Calculated properties

gallium nitride (GaN) (in the AlN lattice) was studied in GGA-PBE, where its calculated minimum direct energy gap equals 2.400 eV. Experimentally, unstrained GaN (2H, P63mc) has a band gap of 3.39 eV (direct).

Al1 Ga1 N3 Y1 (P3m1) was studied in GGA-PBEsol, where its calculated minimum direct energy gap equals 1.452 eV.

Within non-SCC DFTB (tight binding), cubic diamond (carbon) (biaxially strained by +0.5% in the (111) plane) is found to have a calculated minimum direct energy gap of 7.622 eV. Measurements on unstrained C (Fd-3m) find a smallest direct gap of 7.3 eV (ultraviolet reflectance with Kramers-Kronig analysis).

ordered Ga4Sn0.5Ge0.5O8 (P-1) was studied in HSE06@PBE, where its calculated minimum direct energy gap equals 3.977 eV.

AlB2N3 (Cm) (-1% uniaxial strain along [001]) was studied in GGA-PBE, where its calculated minimum direct energy gap equals 3.225 eV.

wurtzite zinc telluride was studied in TASK, where its calculated minimum direct energy gap equals 2.714 eV. Measurements on ZnTe (P63mc) find a band gap of 2.3 eV (nanostructure, micro-photoluminescence of single nanowires at room temperature).

S2 Se1 Zn3 (P3m1) (biaxially strained by +1% in the (0001) plane) was studied in WC, where its calculated minimum direct energy gap equals 1.684 eV.

Within GLLB-SC, defect chalcopyrite zinc indium telluride (biaxially strained by +1% in the (001) plane) is found to have a calculated minimum direct energy gap of 1.700 eV. Measurements on unstrained ZnIn2Te4 (I-4) find a smallest direct gap of 1.87 eV (reflectivity).

ordered Ga0.5Al0.5P0.5Sb0.5 (Pmm2) (biaxially strained by -1% in the (010) plane) was studied in WC, where its calculated minimum direct energy gap equals 0.330 eV.

ordered In0.5Al0.5P0.5As0.5 (Pmm2) ([100] axis strained uniaxially by +1%) was studied in GGA-PBEsol, where its calculated minimum direct energy gap equals 1.061 eV.

lanthanum niobate (LaNbO4) (I4_1/a) was studied in GGA-PBEsol, where its calculated minimum direct energy gap equals 4.130 eV. Experiment gives LaNbO4 (monoclinic fergusonite, C2/c) a band gap of 4.35 eV (powder, UV-vis diffuse reflectance).

CaCN2 (R-3m) (-1% biaxial strain in the (0001) plane) was studied in PBE0@PBE, where its calculated minimum direct energy gap equals 6.461 eV.

yttrium orthoaluminate (YAlO3) (R-3c) (biaxially strained by +1% in the (0001) plane) was studied in GW (G₀W₀@PBEsol), where its calculated minimum direct energy gap equals 7.122 eV.

SnPtS4 (P2/m) (-1% biaxial strain in the (100) plane) was studied in mBJ, where its calculated minimum direct energy gap equals 1.733 eV.

cubic calcium zirconate (Pm-3m starting model) was studied in HSE06@PBE, where its calculated minimum direct energy gap equals 5.635 eV.

ordered AlAs0.75Sb0.25 (R3m) (biaxially strained by +1% in the (0001) plane) was studied in PBE+D3(BJ), where its calculated minimum direct energy gap equals 0.748 eV.